crystal, space group, system, functional, remark, result, measured
gamma-TiAl(001), P4/mmm, -, DFT (r2SCAN), -, surface formation energy 2.31 J m⁻², -
Cu3FeS4, I-42m, -, DFT (r2SCAN), -, maximum on-site magnetic moment 3.27 μB; spontaneous magnetization 0.25 T; unsigned degree of spin polarisation at E_F 79 %; energy advantage of parallel spin alignment over the best alternative arrangement 112 meV per magnetic atom, -
wurtsalt ZnZrN2, P3m1, -, "a hybrid's calculation of manganese's light (HSE06 ΔSCF on r2SCAN+U's structure, scaled to measurement)", -, photon energy of Mn(II) emission 1.829 eV, -
Zn2SnO4, R-3, -, r2SCAN+rVV10, -, bulk modulus 108 GPa, "Zn2SnO4 (inverse cubic spinel, Fd-3m): bulk modulus = 150 GPa (300 K, high-pressure synchrotron powder XRD)"
ordered Ba0.5Ca0.5CO3, P21/m, -, DFT (r2SCAN), -, formation enthalpy -2.44 eV per atom, -
hexagonal antiperovskite Ba3SbN(11-20), -, -, DFT (r2SCAN), -, surface formation energy 0.57 J m⁻², -
dolomite-type SrSn(BO3)2, -, -, "r2SCAN, of the electrons alone, at long wavelengths", -, index of refraction 1.736; double refraction 0.118, -
Zn2GaO2N, Cmc21, -, hybrid DFT (HSE06), -, theoretical smallest direct gap 2.66 eV; theoretical E_g (with SOC) 2.65 eV, -
ScInSe3, Fddd, -, DFT (r2SCAN), -, magnetization M 0.00 μB per atom, -
pyrochlore Lu2V2O7, -, -, r2SCAN+U+rVV10, -, magnetization M 0.18 μB per atom, "net moment = 0.176 μB/atom (at 5 K, by magnetisation measurements, on a polycrystal)"
α-MnMoO4, C2/m, (110) surface, DFT (r2SCAN), -, ionization potential 5.36 eV, -
TaNb5C6, C2/m, -, DFT (r2SCAN), -, particle elongation (Gibbs–Wulff construction) 1; flatness of the crystal's equilibrium form 1; Wulff-shape surface energy Σγ_hkl A_hkl/ΣA_hkl 1.586 J m⁻²; formation energy of a 5-nanometer particle -0.481 eV per atom; sphericity of the Wulff shape 0.81, -
CaRhSb, Pnma, -, r2SCAN+rVV10, -, crystal density 6.83 g/cm³; energy above the convex hull of competing phases 5 meV atom⁻¹; cohesive energy 4.50 eV per atom; electronic DOS g(E_F) 0.49 per eV per atom, -
La7InAl7SbO24, P1, -, r2SCANh, -, magnetization M 0.00 μB per atom, -
TiTeSe, P3m1, -, r2SCAN+D4, -, rigidity modulus 20 GPa; modulus of elasticity in tension 48 GPa, -
CuTi16Sn3O40, P1, -, DFT (r2SCAN), -, mean atomic volume 10.7 Å^3/atom, -
GeSi2Se6, Ibam, -, r2SCAN+rVV10, -, crystal density 3.92 g/cm³; energy above the convex hull of competing phases 26 meV atom⁻¹; cohesive energy 3.73 eV per atom, -
Lu(SeO3)F, P21/m, -, hybrid DFT (HSE06), -, theoretical smallest direct gap 5.52 eV; theoretical E_g (with SOC) 5.41 eV, -
Hg3In2Se6, R3, -, hybrid DFT (HSE06), -, theoretical smallest direct gap 0.96 eV; theoretical E_g (with SOC) 0.83 eV; crystal density 6.57 g/cm³; energy above the convex hull of competing phases 13 meV atom⁻¹, -
RuAl3, P42/mnm, -, hybrid DFT (HSE06), -, theoretical smallest direct gap 1.22 eV, -
Na2SrMnV2O8, P21/c, interstitial Ti, r2SCAN+U, with one V atom pushed out of its site, effective volume of one added titanium atom 19.7 Å³, -
CaMgCu4, F-43m, -, DFT (r2SCAN), -, rigidity modulus 33 GPa; modulus of elasticity in tension 89 GPa, -
Eu5Ru2O12, C2/m, -, DFT (r2SCAN), -, crystal density 7.30 g/cm³; energy above the convex hull of competing phases -6 meV atom⁻¹; cohesive energy 5.57 eV per atom, -
Cs2MgSnTe4, I-42m, -, r2SCAN+rVV10, -, crystal density 4.93 g/cm³; energy above the convex hull of competing phases -18 meV atom⁻¹; cohesive energy 3.06 eV per atom, -